DFT results

Task: estimate the PET-OMat-S (machine-learned potential) result for CoFePdNi (P2/m).
Answer: volume 12.4 Å³ per atom

Q: What does PBEsol give for VCrFeSi (F-43m)?
A: The volume is 11.3 Å³ per atom.

Task: estimate the PET-OMAD-S (machine-learned potential) result for orthorhombic ordered BaSe0.5Te0.5 (Pmmn).
Answer: volume 38.5 Å³ per atom

Task: estimate the r2SCAN result for monoclinic Al2CoPd3Pt3 (Cm).
Answer: volume 14.3 Å³ per atom

Q: What does MACE-MPA-0 (machine-learned potential) give for monoclinic InNb2O8Sb (C2)?
A: The volume is 12.7 Å³ per atom.

Q: What does LDA give for rock-salt SnSe (Fm-3m)?
A: The volume is 26.3 Å³ per atom.
Experiment gives it a volume of 27.27 Å³/atom (diffraction).

Q: What does PBEsol give for tetragonal AgIn2MnSe4 (I-42m)?
A: The volume is 27.1 Å³ per atom.

Q: What does PBEsol give for 3R-CuLaO2?
A: The volume is 17.7 Å³ per atom.
When it is measured, the volume is 18.10 Å³/atom (diffraction).

Task: estimate the r2SCAN result for orthorhombic AgBaSi (Immm).
Answer: volume 28.1 Å³ per atom

Task: estimate the SevenNet-l3i5 (machine-learned potential) result for hexagonal AgGeSc (P-62m).
Answer: volume 18.9 Å³ per atom

Task: estimate the MACE-MPA-0 (machine-learned potential) result for Cs4AgBr3 (Cmmm).
Answer: volume 51.7 Å³ per atom

Q: What does GFN1-xTB (tight binding) give for monoclinic Al4As4GaSb (Cm)?
A: The volume is 22.7 Å³ per atom.

Task: estimate the HSE06 result for orthorhombic Ge2Hf3Ni4Si2 (Immm).
Answer: volume 14.3 Å³ per atom

Q: What does vdW-DF2 give for Hg2Zn3Se2STe2 (Cm)?
A: The volume is 30.4 Å³ per atom.

Task: estimate the PBEsol result for KSnF3 (R-3).
Answer: volume 19.1 Å³ per atom
In the lab, KSnF3 (P-1) shows a volume of 19.00 Å³/atom (293 K, diffraction).

Task: estimate the r2SCAN result for Ta11NbSe48I4 (P2).
Answer: volume 28.3 Å³ per atom

Q: What does HSE06 give for monoclinic AsP3Si2Zn2 (C2)?
A: The volume is 19.6 Å³ per atom.

Task: estimate the PET-OMat-S (machine-learned potential) result for tetragonal In6S12SeTe2 (I4/m).
Answer: volume 27.7 Å³ per atom

Task: estimate the r2SCAN result for tetragonal Al2Co3Mo (P4/mmm).
Answer: volume 11.7 Å³ per atom

Q: What does PBEsol give for monoclinic NbPd (C2/m)?
A: The volume is 16.0 Å³ per atom.

Task: estimate the r2SCAN result for monoclinic Al8As8GaInSb2 (C2).
Answer: volume 24.6 Å³ per atom

Task: estimate the PET-OMat-S+D3(BJ) (machine-learned potential) result for monoclinic Ag2CdSeSiTe3 (Cm).
Answer: volume 29.2 Å³ per atom

Q: What does rVV10 give for monoclinic PtSe8SnV2 (C2/m)?
A: The volume is 23.0 Å³ per atom.

Q: What does PBEsol give for Heusler MnNi2Sn (Fm-3m)?
A: The volume is 13.2 Å³ per atom.
When it is measured, the volume is 13.85 Å³/atom (diffraction).

Task: estimate the PBEsol result for BaMg5Ga2 (Immm).
Answer: volume 24.5 Å³ per atom

Task: estimate the PET-OMat-S (machine-learned potential) result for orthorhombic InPd8Sn2 (Immm).
Answer: volume 17.3 Å³ per atom

Q: What does r2SCAN+rVV10+SOC give for rhombohedral BaRh2Sb (R-3m)?
A: The volume is 24.3 Å³ per atom.

Task: estimate the r2SCAN+D3(BJ) result for Bi3SbS2Se2Te2 (Pm).
Answer: volume 30.1 Å³ per atom

Task: estimate the MACE-MPA-0 (machine-learned potential) result for orthorhombic Hg2MgO3 (Cmc21).
Answer: volume 16.1 Å³ per atom

Task: estimate the rev-vdW-DF2 result for BiAs2SbSe2Te4 (Pm).
Answer: volume 29.0 Å³ per atom

Q: What does r2SCAN-L give for AgCd2AlS4 (I-42m)?
A: The volume is 23.4 Å³ per atom.

Q: What does r2SCAN give for Y3SnGe3 (Cmcm)?
A: The volume is 23.1 Å³ per atom.